SnSb2Te4 (space group #119) / DFT (PBEsol) / lattice constant a 6.115 Å / unit-cell parameter c 12.19 Å / density 6.356 g cm⁻³ / mean NN distance 3.039 Å; vs measured: SnSb2Te4 (trigonal, R-3m): density = 6.493 g/cm³ (calculated from lattice parameters)
SrPbTi2O6 (strontium lead titanium oxide) (space group #44), ε_[001] = +1.5%, uniaxial / DFT (PBE) / lattice constant a 5.651 Å / unit-cell edge length b 7.792 Å / unit-cell parameter c 5.806 Å / density 6.321 g cm⁻³ / mean NN distance 2.006 Å / shortest bond length from Pb to its first coordination sphere 2.496 Å
Ruddlesden–Popper KLaTiO4, -1.6% (001) biaxial strain / r2SCAN meta-GGA / lattice constant a 3.777 Å / unit-cell parameter c 13.76 Å / density 4.904 g cm⁻³ / mean NN distance 2.116 Å / shortest bond length from La to its first coordination sphere 2.367 Å / maximum first-shell La–neighbour separation r_max 2.719 Å; vs measured: unstrained KLaTiO4 (P4/nmm): a = 3.841, c = 13.47 Å (298 K, diffraction)
BaAl2HfO6 (barium aluminum hafnium oxide) (space group #123) / r2SCAN meta-GGA / lattice constant a 3.741 Å / unit-cell parameter c 7.449 Å / density 7.420 g cm⁻³ / mean NN distance 1.993 Å
Li3CrB2O6 (space group #14) / PBE+U / lattice constant a 4.767 Å / unit-cell edge length b 5.790 Å / unit-cell parameter c 9.310 Å / interaxial angle β in the conventional cell 120.1 deg
ordered ZnS0.25Se0.75 (space group #25), P = 4 GPa / rev-vdW-DF2 / lattice constant a 3.540 Å / unit-cell edge length b 3.583 Å / unit-cell parameter c 11.90 Å / density 5.837 g cm⁻³ / mean NN distance 2.498 Å / shortest bond length from Se to its first coordination sphere 2.536 Å
Ba2BiTaO6 (space group C2/m) / DFT (PBEsol) / lattice constant a 10.40 Å / unit-cell edge length b 6.009 Å / unit-cell parameter c 6.088 Å / density 8.128 g cm⁻³ / mean NN distance 2.160 Å / interaxial angle β in the conventional cell 125.2 deg
SrCu2As2 (strontium copper arsenide) (space group #164) / r2SCAN meta-GGA / lattice constant a 4.055 Å / unit-cell parameter c 7.242 Å / density 5.870 g cm⁻³ / mean NN distance 2.536 Å
CuSe (copper selenide) (space group #129) / PBE+D3(BJ) / lattice constant a 3.709 Å / unit-cell parameter c 5.238 Å / density 6.569 g cm⁻³ / mean NN distance 2.425 Å / shortest bond length from Cu to its first coordination sphere 2.425 Å / maximum first-shell Cu–neighbour separation r_max 2.622 Å; vs measured: CuSe (klockmannite (α), P63/mmc): density = 5.99 g/cm³
ordered Hf0.25Zr0.75O2 (space group #166) / DFT (PBEsol) / lattice constant a 3.575 Å / unit-cell parameter c 35.03 Å / density 7.455 g cm⁻³ / mean NN distance 2.184 Å
Pb3SiS8 (space group #166), +1.6% (0001) biaxial strain / DFT-LDA / lattice constant a 7.713 Å / unit-cell parameter c 16.60 Å / density 5.277 g cm⁻³ / mean NN distance 2.458 Å / shortest bond length from Pb to its first coordination sphere 2.675 Å / maximum first-shell Pb–neighbour separation r_max 2.687 Å
NaBiTi2O6 (sodium bismuth titanium oxide) (space group #123) / DFT (PBEsol) / lattice constant a 3.853 Å / unit-cell parameter c 7.753 Å / density 6.112 g cm⁻³ / mean NN distance 2.075 Å; vs measured: Na0.5Bi0.5TiO3 (alloy, rhombohedral perovskite, R3c): density = 6.01 g/cm³ (ceramic, X-ray density, powder XRD Rietveld)
CoNi2Ge6 (cobalt nickel germanide) (space group #139), +0.5% (001) biaxial strain / DFT (PBE) / lattice constant a 4.070 Å / unit-cell parameter c 17.06 Å / density 7.194 g cm⁻³ / mean NN distance 2.471 Å / shortest bond length from Ni to its first coordination sphere 2.479 Å / maximum first-shell Ni–neighbour separation r_max 2.503 Å
ordered Ge0.5Si0.5O2 (space group #5), ε_[100] = +0.75%, uniaxial / DFT (PBE) / lattice constant a 9.110 Å / unit-cell edge length b 5.034 Å / unit-cell parameter c 9.066 Å / density 2.852 g cm⁻³ / mean NN distance 1.678 Å / shortest bond length from Si to its first coordination sphere 1.645 Å
TaNbAsP (space group Pmm2), -1.6% uniaxial strain along [010] / DFT (PBEsol) / lattice constant a 3.374 Å / unit-cell edge length b 3.342 Å / unit-cell parameter c 11.52 Å / density 9.707 g cm⁻³ / mean NN distance 2.538 Å / shortest bond length from P to its first coordination sphere 2.514 Å
Ge3Si3N8 (space group R3) / DFT (PBE) / lattice constant a 9.473 Å / unit-cell parameter c 5.817 Å / density 4.564 g cm⁻³ / mean NN distance 1.781 Å
orthorhombic CrB / DFT (PBEsol) / lattice constant a 2.892 Å / unit-cell edge length b 7.774 Å / unit-cell parameter c 2.894 Å / density 6.411 g cm⁻³ / mean NN distance 1.953 Å / shortest bond length from Cr to its first coordination sphere 2.139 Å; vs measured: a = 2.972, b = 7.865, c = 2.93 Å (powder, X-ray diffraction, on the paper's own axes), density = 6.1 g/cm³ (δ, orthorhombic)
FeCuSi2 (iron copper silicide) (space group #31), P = 6 GPa / DFT (PBEsol) / lattice constant a 2.827 Å / unit-cell edge length b 5.566 Å / unit-cell parameter c 5.891 Å / density 6.290 g cm⁻³ / mean NN distance 2.274 Å / mean Cu-site bond distance (CN = 6) 2.359 Å
ordered SrZr0.5Ti0.5O3 (space group #38) / DFT (PBEsol) / lattice constant a 7.930 Å / unit-cell edge length b 5.724 Å / unit-cell parameter c 5.792 Å / density 5.184 g cm⁻³ / mean NN distance 2.056 Å
Y3Cr3Co5Sn4 intermetallic (space group #186) / DFT (PBE) / lattice constant a 9.020 Å / unit-cell parameter c 7.564 Å
Hg2SSe (space group P3m1), +2.4% biaxial strain in the (0001) plane / DFT (PBE) / lattice constant a 4.432 Å / unit-cell parameter c 20.85 Å / density 7.195 g cm⁻³ / mean NN distance 2.650 Å / shortest bond length from Hg to its first coordination sphere 2.602 Å / maximum first-shell Hg–neighbour separation r_max 2.725 Å
ZrCo6Ge3Si3 (space group #187), +2.4% (0001) biaxial strain / r2SCAN meta-GGA / lattice constant a 5.063 Å / unit-cell parameter c 7.503 Å / density 7.447 g cm⁻³ / mean NN distance 2.372 Å / shortest bond length from Ge to its first coordination sphere 2.354 Å / maximum first-shell Ge–neighbour separation r_max 2.418 Å
ordered Mg0.5Zn0.5Al2O4 (space group #216) / DFT (PBEsol) / lattice constant a 8.103 Å / density 4.065 g cm⁻³ / mean NN distance 1.923 Å
BaSrMo2O6 (space group P4/mmm), +1% biaxial strain in the (110) plane / DFT (PBEsol) / lattice constant a 3.993 Å / unit-cell parameter c 8.051 Å / density 6.637 g cm⁻³ / mean NN distance 2.156 Å / shortest bond length from O to its first coordination sphere 1.981 Å / maximum first-shell O–neighbour separation r_max 2.045 Å
ordered In0.5Ga0.5P (space group #156) / DFT (PBE) / lattice constant a 4.041 Å / unit-cell parameter c 13.36 Å / density 4.333 g cm⁻³ / mean NN distance 2.450 Å
wurtzite AlSb (space group #186) / DFT (PBE) / lattice constant a 4.394 Å / unit-cell parameter c 7.233 Å / density 4.084 g cm⁻³ / mean NN distance 2.695 Å / shortest bond length from Sb to its first coordination sphere 2.695 Å / maximum first-shell Sb–neighbour separation r_max 2.706 Å; vs measured: AlSb (zincblende, F-43m): density = 4.22 g/cm³
Fe7Co intermetallic (space group #65) / DFT (PBE) / lattice constant a 2.832 Å / unit-cell edge length b 4.015 Å / unit-cell parameter c 16.05 Å / density 8.187 g cm⁻³ / mean NN distance 2.450 Å
Ti2RuAl intermetallic (space group #123) / DFT (PBE) / lattice constant a 3.156 Å / unit-cell parameter c 6.167 Å / density 6.050 g cm⁻³ / mean NN distance 2.690 Å
MgGd2Ge2 (magnesium gadolinium germanide) (space group #127) / DFT (PBEsol) / lattice constant a 7.254 Å / unit-cell parameter c 4.224 Å / density 7.234 g cm⁻³ / mean NN distance 2.760 Å / shortest bond length from Gd to its first coordination sphere 2.946 Å / maximum first-shell Gd–neighbour separation r_max 3.778 Å; vs measured: a = 7.29, c = 4.28 Å (X-ray diffraction)
ordered In0.5Al0.5Te (space group #166) / DFT (PBE) / lattice constant a 4.160 Å / unit-cell parameter c 23.42 Å / density 5.635 g cm⁻³ / mean NN distance 2.984 Å / shortest bond length from Al to its first coordination sphere 2.857 Å / maximum first-shell Al–neighbour separation r_max 2.857 Å
ordered Hf0.5Zr0.25Ti0.25O2 (space group #12), -2.25% (001) biaxial strain / DFT (PBE) / lattice constant a 9.384 Å / unit-cell edge length b 6.212 Å / unit-cell parameter c 4.956 Å / density 7.173 g cm⁻³ / mean NN distance 2.014 Å / shortest bond length from Hf to its first coordination sphere 2.050 Å
As2S3, sheet, -2% uniaxial strain in its plane, at right angles to a shortest lattice vector / DFT (PBEsol) / lattice constant a 4.211 Å / unit-cell edge length b 11.16 Å / mean NN distance 2.268 Å / separation of the outermost nuclei along the surface normal 2.639 Å / shortest bond length from S to its first coordination sphere 2.259 Å / maximum first-shell S–neighbour separation r_max 2.300 Å